DFT results

According to B3LYP, BaO$_9$SnSr$_2$Zr$_2$ (Cmmm, orthorhombic) (remark: doubtful: it includes the strain energy of another functional's geometry) has a mixing energy relative to Ba$_3$Zr$_2$SnO$_9$ and Sr$_3$Zr$_2$SnO$_9$ in the Cmmm structure of 1.749 meV/atom.
According to GGA-PBEsol, neutral Vac$_{Ge}$ in GeMoSi (I4mm, tetragonal) (27-atom supercell) has an average outward displacement of the defect's nearest neighbors of -0.022 Å and a maximum atomic displacement in the host lattice of 0.184 Å.
According to GGA-PBEsol, an atomically thin sheet of S$_2$W (P6$_3$/mmc, hexagonal) (1 ML) has a theoretical minimum direct band gap of 1.924 eV. Measurements on S2W (P63/mmc) find a smallest direct gap of 1.97 eV (roughly, as the A exciton's energy, at an unstated temperature, by spectroscopic ellipsometry, on exfoliated multilayer flakes).
According to SevenNet-l3i5 (machine-learned potential), baddeleyite-type NNbO(001) (P2$_1$/c, monoclinic) (thickness t = 5.1 Å) has a surface formation energy of 0.96 J m⁻².
According to PBE+D3, N$_{O}$ (6-fold site) in hexagonal La$_2$O$_3$ (1/18 substitution) has a total spin moment per cell of 1 μB and a highest spin magnetic moment among all atomic sites of 0.530 μB.
According to GGA-PBEsol, Ru$_{Co}$ (next to 4 Co, 4 Mo and 4 Rh) in Co$_3$MoRh$_3$Ti (P4mm, tetragonal) (1/12 substitution) has a DOS near E$_F$ (about ±0.4 eV) of 0.872 states/eV per atom.
According to PET-OMat-S (machine-learned potential), Cl substituting for Se in trigonal Se (P3221) (1 in 27) (remark: doubtful: it includes the strain energy of another functional's geometry) has a ΔE$_{sub}$ of 0.04 eV.
According to DFT-LDA, wurtzite CdTe(10-10) (thickness t = 12.1 Å) has an IP of 5.54 eV. In experiments on CdTe (F-43m), the ionisation energy is 5.7 eV.